With r2SCAN meta-GGA, we obtain for CdSnMgO3 (space group Pmm2) (at 12 GPa) a volume per atom of 12 Å³ per atom. Calculations on P-aurous bromide with rev-vdW-DF2 yield a volume per atom of 28 Å³ per atom. In experiments on it, the volume is 28.02 Å³/atom (diffraction). With DFT (PBEsol), we obtain for aluminium trifluoride (space group Pm3̄m) ((001)-plane biaxial strain: -2%) a volume per atom of 12 Å³ per atom. Measurements on unstrained AlF3 (R-3c) find a volume of 10.90 Å³/atom (diffraction). With rev-vdW-DF2, we obtain for In₃PAs₂ (space group C222₁) a volume per atom of 29 Å³ per atom.